Calculated properties

Compound & Space group & Functional & V/N [A^3/atom] & observed \\
\hline
double perovskite strontium yttrium niobate & - & RPBE & 14.7 & volume 14.05 Å³/atom (293 K, diffraction) \\
Cu2MnIn & Fm-3m & optB86b-vdW & 14.5 & volume 14.80 Å³/atom (diffraction) \\